gamma-GaSe (R3m), sheet, 3 layers; vdW-DF (remark: doubtful); ionisation energy 5.42 eV; vs observed: GaSe (phase not stated): ionisation energy = 5.4 eV
monoclinic ZrS2 (zirconium sulfide) (P21/c, #14), (001) facet, 12.4 Å film; PBE; ionisation energy 5.52 eV; vs observed: ZrS2 (P-3m1): ionisation energy = 6.9 eV (single crystal, (001) face, photoemission threshold)
3R-MoS2, nanosheet, 5 layers; PBE+D2 (remark: doubtful); ionisation energy 4.99 eV; vs observed: MoS2 (2H monolayer, P63/mmc): ionisation energy = 6.02 eV (monolayer, UPS)
wurtzite LiCl, (11-20) facet, 5.9 Å film; PBE; ionisation energy 7.43 eV